DFT results

Experimentally, unstrained ZnO (P63mc) has an electron mass of 0.3 m_e. rock-salt zinc oxide (-1.6% biaxial strain in the (001) plane) was studied in DFT (PBEsol), where its electron effective mass equals 0.19 mₑ.
Within DFT (PBEsol), Ti₅Pt₅Ge₃Si₂ (No. 160) (-1.2% biaxial strain in the (0001) plane) is found to have an electron effective mass of 0.54 mₑ.
In2AlPAs2 (Imm2) (+3% shear strain between [010] and [001]) was studied in r2SCAN meta-GGA, where its electron effective mass equals 0.08 mₑ.
Ba₃In₂O₆ (No. 139) was studied in DFT-LDA, where its electron effective mass equals 0.31 mₑ.